[PBE+D3(BJ)] K2GeBr6 (space group P4/mnc, No. 128): volume per atom = 30.3 Å^3/atom
[PET-OMAD-S+D3(BJ) (machine-learned potential)] Mo2WSi6 (space group C222, No. 21): volume per atom = 12.8 Å^3/atom
[DFT-PBEsol] Bi4SbO4I (space group C2/m): volume per atom = 20.4 Å^3/atom
[DFT-PBEsol] 4H-ZnS (space group P63mc): volume per atom = 19.2 Å^3/atom; vs experiment: volume 19.81 Å³/atom (4-layer polytype, diffraction)